DFT results

[MACE-MPA-0+D3(BJ) (machine-learned potential)] SnSSe (space group C2/m): average volume per atom = 23.8 Å³ per atom
[DFT-PBEsol] W3Ta3B2P2 (space group Amm2): average volume per atom = 13.2 Å³ per atom
[SevenNet-l3i5 (machine-learned potential)] ordered Sn0.25Si0.75O2 (space group C2/m): average volume per atom = 9.0 Å³ per atom
[SevenNet-0+D3(BJ) (machine-learned potential)] Zn6SeTe5 (space group C2): average volume per atom = 27.2 Å³ per atom
[PET-OMAD-S (machine-learned potential)] Si2GeN4 (space group P21/m): average volume per atom = 11.1 Å³ per atom
[MACE-MPA-0 (machine-learned potential)] B20 RuSi: average volume per atom = 13.2 Å³ per atom
[DFT-PBE] fcc Ir (space group Fm-3m): average volume per atom = 14.5 Å³ per atom [experiment: volume = 14.15 Å³/atom (diffraction)]
[optB88-vdW] ordered TiCl1.5IBr0.5 (space group Pm): average volume per atom = 29.2 Å³ per atom
[Stillinger-Weber (force field)] ZnSe (space group I-4m2): average volume per atom = 22.8 Å³ per atom [experiment: ZnSe (F-43m): volume = 22.55 Å³/atom (diffraction)]
[DFT-PBEsol] Co2NiSi6 (space group P-3m1): average volume per atom = 12.6 Å³ per atom
[PET-MAD-S 1.6 (machine-learned potential)] GaAl5Sb6 (space group Pmm2): average volume per atom = 29.5 Å³ per atom
[PBE+D3(BJ)] Ta3ReS4Te4 (space group Pm): average volume per atom = 21.6 Å³ per atom
[PET-OMat-S (machine-learned potential)] ordered Na0.25Li0.75Cl (space group Pm-3m): average volume per atom = 18.8 Å³ per atom
[DFT-PBEsol] GeFe2O4 (space group Fd-3m): average volume per atom = 10.4 Å³ per atom [experiment: volume = 10.63 Å³/atom (diffraction)]
[Stillinger-Weber (force field)] CdHg5S6 (space group P31m): average volume per atom = 25.1 Å³ per atom
[DFT-PBE] Hf4C2N (space group F222): average volume per atom = 14.0 Å³ per atom